Computed values

Calculations on NaBH4 (P42/nmc) with HSE06 yield a computed E$_g$ (direct) of 7.64 eV.

Calculations on BaMg$_5$Sb$_4$ (I$\bar{4}$, tetragonal) (nonmagnetic calculation) with r2SCAN+rVV10 yield a computed E$_g$ (direct) of 1.57 eV.

Calculations on MnCrO$_3$ (Ibca, orthorhombic) with r2SCAN+U yield a computed E$_g$ (direct) of 0.90 eV.

With HSE06, we obtain for SnTa$_2$MoS$_6$ (P6$_3$22, hexagonal) a computed E$_g$ (direct) of 1.17 eV.

With HSE06, we obtain for FrIF (R-3m) a computed E$_g$ (direct) of 3.25 eV.

With r2SCAN, we obtain for NiFeS4 (P21/c) a computed E$_g$ (direct) of 0.89 eV.

With HSEsol, we obtain for Cu$_2$MgS$_2$ (Ibam, orthorhombic) a computed E$_g$ (direct) of 1.41 eV, a D$_{calc}$ of 4.05 g/cm3 and a signed distance to the hull of all other phases (positive above) of 115 meV atom⁻¹.

Calculations on CsBF$_4$ (P4/nbm, tetragonal) with HSE06 yield a computed E$_g$ (direct) of 9.48 eV, a D$_{calc}$ of 3.25 g/cm3 and a signed distance to the hull of all other phases (positive above) of 22 meV atom⁻¹. In the lab, CsBF4 (barite type, Pnma) shows a density of 3.305 g/cm³.

Calculations on PoI$_2$ (C2/m, monoclinic) with HSE06 yield a computed E$_g$ (direct) of 0.70 eV.

With HSE06, we obtain for Sr$_2$CeO$_4$ (Pbam, orthorhombic) a computed E$_g$ (direct) of 4.27 eV.

With HSE06, we obtain for CsGeI3 (R3m) a computed E$_g$ (direct) of 1.09 eV. Measurements on it find a band gap of 1.63 eV.

Calculations on Ca2RuH4 (P42/mnm) with r2SCANh yield a computed E$_g$ (direct) of 1.84 eV, a D$_{calc}$ of 3.50 g/cm3 and a signed distance to the hull of all other phases (positive above) of 48 meV atom⁻¹.

Calculations on Cs2LiAlF6 (P-3m1) with HSE06 yield a computed E$_g$ (direct) of 9.38 eV.

Calculations on KLi$_2$Sb (Pmmn, orthorhombic) with PBE yield a computed E$_g$ (direct) of 0.87 eV.

With HSE06, we obtain for NaCuHfS$_3$ (Cmcm, orthorhombic) a computed E$_g$ (direct) of 1.61 eV. Experiment gives NaCuHfS3 (Pnma) a band gap of 1.5 eV (powder, diffuse reflectance).

With HSE06, we obtain for CsSn$_2$Se$_5$ (C2, monoclinic) a computed E$_g$ (direct) of 2.31 eV.